At the PBE level, Ti4GeSi7 (C2) (+2.4% uniaxial strain along [001]) shows a density of states within about 0.4 eV of the Fermi energy of 0.393 states/eV per atom, a strain energy Es of 8.841 meV atom⁻¹ and an applied uniaxial stress (σ > 0 for tension) of 7.843 GPa.
According to PBE, Mn2GaAlSn2 (P4mm) (AFM stacking of FM (110) layers) has a density of states within about 0.4 eV of the Fermi energy of 0.657 states/eV per atom, a maximum atom-resolved spin moment of 2.417 μ_B and an energy difference ΔE with respect to the ferromagnetically initialised state of 63.22 meV per Mn atom.
At the RPBE level, ZnSiS3 (R3c) (remark: doubtful: it includes the strain energy of another functional's geometry) shows an enthalpy of formation of -0.27 eV per atom.
According to RPBE, Y9Sc2InN12 (C2/m) has a harmonic mean of the directional hole effective masses of 0.436 m_0.
Experiment gives SiO2 (P42/mnm) an optical gap of 8.75 eV (single crystal, 290 K, optical absorption threshold). At the PBE level, SiO2 (P6222) shows a calculated direct band gap of 5.729 eV.
According to PBE, ScIrPd (Imma) has a volume of 17.1 Å³ per atom.
According to PBE+D3(BJ), HfZrSn2S8 (P3m1) has a harmonic mean of the directional hole effective masses of 0.829 m_0, a G_VRH of 22.95 GPa, a VRH Young's modulus of 57.10 GPa, an elastic stiffness constant C11 of 132.9 GPa and an elastic stiffness constant C12 of 30.20 GPa.
According to PBEsol, LiVO2 (R-3m) (-2% [0001] uniaxial strain) has a density of states within about 0.2 eV of the Fermi energy of 0.518 states/eV per atom, an average Fermi velocity of 2.848 10⁵ m/s, a strain energy Es of 2.707 meV atom⁻¹ and an applied uniaxial stress (σ > 0 for tension) of -4.992 GPa.
At the PET-MAD-S 1.6 (machine-learned potential) level, Li2BiNbO6 (R-3) ((0001) biaxial strain, ε = +1%) shows a volume of 11.3 Å³ per atom.
At the PBEsol level, a two-dimensional structure of WS2 (remark: without LO-TO splitting) shows an ω_max(Γ) of 438 1/cm.
At the HSE06 level, Al8P4Sb3As (R3m) ((0001) biaxial strain, ε = -1.5%) (remark: doubtful: it includes the strain energy of another functional's geometry) shows a strain energy Es of 6.560 meV atom⁻¹.
According to r²SCAN, Fe2PtCo (Cmmm) has a net spin moment of 1.97 μ_B/atom.
At the CHGNet 0.3.0 (machine-learned potential) level, Tl2BiSbSe4 (C2/m) ((010) biaxial strain, ε = +2%) shows a volume of 30.7 Å³ per atom.
When Ta2O5 (Amm2) is measured, the band gap is 4.0 eV (powder, diffuse reflectance). According to PBE0@PBE, Ta2O5 (Pmmn) has a calculated direct band gap of 5.203 eV.
At the PBE level, LiAg3Cl4 (C2/m) (+1.5% biaxial strain in the (001) plane) shows a d_max from Li to its first coordination shell of 2.694 Å and an εzz (z normal to the (001) plane) of -1.855 %.
According to LAK, W4MoN5 (Cm) has a density of states within about 0.2 eV of the Fermi energy of 0.502 states/eV per atom.
At the LDA level, Li2RhGa (F-43m) (with the lattice vectors of Li2AuGa) shows a lowest optical phonon frequency at Γ (imaginary shown as negative) of 148.1 1/cm.
At the PBE level, Hf5Al2C3 (R-3m) ((0001) biaxial strain, ε = +1%) shows an εzz (z normal to the (0001) plane) of -0.520 %.
According to PBEsol, GaAl3O6 (R-3) (-3% [0001] uniaxial strain) has a volume of 9.2 Å³ per atom.
At the PBEsol level, Li3Mg3Ag2 (Amm2) shows a volume of 18.0 Å³ per atom.
At the HSE06@PBE level, Sn5Ge3O8 (Cm) shows a calculated band gap of 1.41 eV.
According to LAK, InScZnO4 (R3m) has a volume of 13.0 Å³ per atom.
At the PW91 level, hcp In (hexagonal close-packed starting structure) shows a density of states within about 0.2 eV of the Fermi energy of 0.469 states/eV per atom.
At the PBEsol level, Mn2CoNiSb2 (R3m) (under 6 GPa pressure) shows a length of lattice vector a of 4.020 Å, a lattice parameter c of 19.75 Å, a density ρ of 8.488 g/cc, a mean nearest-neighbor separation of 2.453 Å, a shortest center-to-vertex distance in the Sb coordination polyhedron of 2.449 Å and a d_max from Sb to its first coordination shell of 2.484 Å.
According to GFN1-xTB (tight binding), In2PAs (P-4m2) (-1% biaxial strain in the (001) plane) has a volume of 27.1 Å³ per atom.
At the PBEsol level, Ba2ZrSnO6 (P4/mmm) shows an incompressibility of 158 GPa.
At the PBEsol level, LaScPb (I4/mmm) shows an enthalpy of formation of -0.52 eV per atom.
According to GW (G0W0 from PBE), CdZnS2 (P3m1) (+1.5% uniaxial strain along [1-100]) has a calculated band gap of 2.21 eV.
According to PBEsol, In5Ga2PAs6 (R3m) ((0001) biaxial strain, ε = -0.75%) has a strain energy Es of 1.218 meV atom⁻¹ and a mean biaxial stress (tension positive) of -0.951 GPa.
According to PET-OMat-S (machine-learned potential), Fe2Pt3PdNi2 (Pmm2) has an enthalpy of formation of -0.17 eV per atom.
At the WC level, ZnTaO3 (Pm-3m) shows a density of states within about 0.2 eV of the Fermi energy of 0.345 states/eV per atom.
According to PBE, Ti6ZnSn (P-6m2) (remark: without LO-TO splitting) has an ω_max(Γ) of 276 1/cm.